{"compound": "Au2ThF6", "space_group": "Ibam, orthorhombic", "method": "DFT-HSE06", "calculated band gap [eV]": 2.24}
{"compound": "Li2SiAs2", "space_group": "P212121", "method": "DFT-HSE06", "calculated band gap [eV]": 1.96}
{"compound": "Lu2Fe17", "space_group": "R-3m, rhombohedral", "method": "DFT-r2SCAN", "calculated band gap [eV]": 0.00}
{"compound": "Sc2Ti2PtB5", "space_group": "Cmcm, orthorhombic", "method": "DFT-r2SCAN", "calculated band gap [eV]": 0.00}
{"compound": "LiBiO2", "space_group": "P4/nmm, tetragonal", "method": "DFT-HSE06", "calculated band gap [eV]": 1.68}
{"compound": "BiAl4Se5", "space_group": "P1", "method": "DFT-HSE06", "calculated band gap [eV]": 1.54}
{"compound": "bismuth tellurochloride (BiTeCl)", "space_group": "P63mc, hexagonal", "method": "DD-r2SCANH with spin-orbit coupling", "calculated band gap [eV]": 0.99, "observed": "band gap = 0.7 eV (polar hexagonal layered, optical spectroscopy)"}
{"compound": "Li2SrMgF6", "space_group": "P1", "method": "an optimally tuned hybrid with spin-orbit coupling", "calculated band gap [eV]": 12.63}
{"compound": "R-niobium pentoxide", "method": "DFT-HSE06", "calculated band gap [eV]": 3.86, "observed": "Nb2O5 (phase not stated): band gap = 3.4 eV (n-type)"}
{"compound": "NaVF3", "space_group": "Fdd2", "method": "DFT-HSE06", "calculated band gap [eV]": 3.73}
{"compound": "Mg2ZnAs2", "space_group": "P3m1, trigonal", "method": "DFT-HSE06", "calculated band gap [eV]": 1.08}
{"compound": "Sr2InIrO6 double perovskite", "method": "DFT-r2SCAN", "calculated band gap [eV]": 0.18}
{"compound": "Rb2TlInH4", "space_group": "Pmc21, orthorhombic", "method": "DFT-HSE06", "calculated band gap [eV]": 1.19}
{"compound": "Cs2CaMgBi2", "space_group": "Pccm, orthorhombic", "method": "DFT-HSE06", "calculated band gap [eV]": 1.42}
{"compound": "Tl2HgSe4", "space_group": "Cmc21, orthorhombic", "method": "DFT-HSE06", "calculated band gap [eV]": 0.72}
{"compound": "KCaB3O3F6", "space_group": "P-6c2", "method": "r2SCAN0", "calculated band gap [eV]": 9.06}